First-principles data

TeSe2 (C2/m) was studied in HSE06+D3 (remark: doubtful: it relaxed to a cell whose proportions differ from the given one's by over 8%), where its computed direct band gap equals 1.570 eV and its direction-averaged hole mass m_h (harmonic mean) equals 0.282 m_e. Within HSE, the (10-10) Ca3STe2 surface (P6_3/mmc, hexagonal) (7.3 Å thick) (remark: doubtful: the cells may differ in a second way, such as a distortion that only some of them made, so their differences needn't come from the stated change) is found to have a computed direct band gap of 1.247 eV. Within HSE12, a sheet of LiCN4H2O (P-1, triclinic) (2-layer slab) is found to have a computed direct band gap of 5.995 eV. Within GGA-PBEsol, the (010) SrAuSbTe3 surface (P2_1/m, monoclinic) (8.8 Å thick) is found to have a computed direct band gap of 0.893 eV. Within HISS+SOC, Hf2RuPdBi2 (I-42d, tetragonal) is found to have a computed direct band gap of 0.824 eV and a direction-averaged hole mass m_h (harmonic mean) of 0.260 m_e. YP5 (P21/m) was studied in DFT-LDA (remark: doubtful: the gap is so narrow that the bands may be crossed or inverted), where its computed direct band gap equals 0.694 eV. Within r²SCAN, a (11-20) film of KYbS2 (thickness t ≈ 8 Å) (remark: 4f levels left out) is found to have a computed direct band gap of 2.751 eV. Within HSE, the (11-20) Ge3Si6C surface (R3m, rhombohedral) (7.5 Å thick) (remark: doubtful) is found to have a computed direct band gap of 0.272 eV. Within HSE, a (010) film of ordered Cd0.8Zn0.2S (approximately 10 Å thick, {110} in cubic notation) is found to have a computed direct band gap of 2.721 eV. A sheet of ordered GaSe0.5S0.5 (P-3m1, trigonal) (3-layer slab) was studied in GLLB-SC, where its computed direct band gap equals 2.834 eV. Within HSEsol, a sheet of SnSSe (P2/m) (2 layers) is found to have a computed direct band gap of 1.682 eV. the (11-20) ordered Ge0.5Si2.5C surface (P3m1, trigonal) (8.4 Å thick) was studied in mBEEF (remark: doubtful: the gap is so narrow that the bands may be crossed or inverted), where its computed direct band gap equals 0.411 eV. The (11-20) surface of SrCuBi (P-6m2) (9.1 Å film) was studied in HSE, where its computed direct band gap equals 0.385 eV. Within DFT-LDA, the (110) surface of Ag2SnTe3 (Cmc21) (6.7 Å film) is found to have a computed direct band gap of 1.073 eV. As measured, bulk LaScO3 (Pnma) has a band gap of 6.0 eV (onset of optical conductivity). The (001) surface of LaScO3 (P21/m) (6.4 Å film) was studied in r²SCAN, where its computed direct band gap equals 3.869 eV. the (010) ordered Ga0.4Al0.6P0.2As0.8 surface (Imm2, orthorhombic) (8.0 Å thick) was studied in DFT-LDA, where its computed direct band gap equals 1.458 eV. Within LAK, the (010) ordered Si0.5Ge0.5 surface (P2_1/m, monoclinic) (hydrogen-terminated film, 3.9 Å thick) is found to have a computed direct band gap of 2.685 eV. Within r2SCAN+rVV10, a sheet of ScInTe3 (Cmc21) (2 layers) is found to have a computed direct band gap of 0.950 eV. Within TASK, the (11-20) SrLaZn2Si2 surface (P-3m1, trigonal) (8.4 Å thick) (remark: doubtful: the gap is so narrow that the bands may be crossed or inverted) is found to have a computed direct band gap of 0.138 eV. Within HSE03+SOC, orthorhombic perovskite YGaO3 is found to have a computed direct band gap of 5.572 eV. NaGaSi (P6_3/mmc, hexagonal) was studied in r2SCAN+D3(BJ), where its computed direct band gap equals 0.718 eV. As measured, bulk GeO2 (rutile, P42/mnm) has a band gap of 4.68 eV (10 K, optical absorption). Within GGA-PBEsol, the (001) monoclinic GeO2 surface (P2_1/c, monoclinic) (4.4 Å thick) is found to have a computed direct band gap of 1.667 eV. Within r²SCAN, the (11-20) LuTlS2 surface (R-3m, rhombohedral) (5.8 Å thick) is found to have a computed direct band gap of 1.610 eV. the (010) Ge3SSeTe surface (Cm, monoclinic) (7.9 Å thick) was studied in r²SCAN, where its computed direct band gap equals 1.058 eV.